Computed values

r²SCAN gives half-Heusler MnPtSn (space group F-43m) a cell parameter a of 6.209 Å, a ρ_calc of 10.23 g/cm^3, an average nearest-neighbour interatomic distance of 2.688 Å and an average distance between Mn and its 4 nearest neighbours of 2.688 Å. As measured, it has a = 6.263 Å (diffraction).

HSE gives Rb substituting for K in KIBr6 (space group C2/m) (1 in 4) a substitution energy E_sub of -0.09 eV.

CAM-B3LYP predicts that the point defect Zn_Be in wurtzite BeO (substitution level 1/36) has a calculated maximum gap around the Fermi energy of 12.33 eV and a calculated ε(lowest unoccupied) − ε(highest occupied) of 12.33 eV. When undoped BeO (P63mc) is measured, the band gap is 10.5 eV.

r²SCAN predicts that the (010) surface of CaGa4 (space group C2/m) (9.1 Å film) has a near-Fermi-level density of states (DOS, window half-width ≈ 0.2 eV) of 0.341 states/eV per atom.

r²SCAN+rVV10 gives monoclinic Y2VO5 (space group C2/c) a formation energy of -3.46 eV/atom.

r²SCAN gives a (11-20) slab of rhombohedral SrAuAg2 (space group R3m) (9.3 Å thin film) a work function of 3.67 eV.

HSE gives the (100) surface of La3Ni7Cu2 (space group C2/m) (12.3 Å film) a calculated bandgap of 0.00 eV.

GGA-PBEsol gives a (10-10) slab of hexagonal SnAs (space group P6_3/mmc) (6.9 Å thin film) a calculated bandgap of 0.00 eV.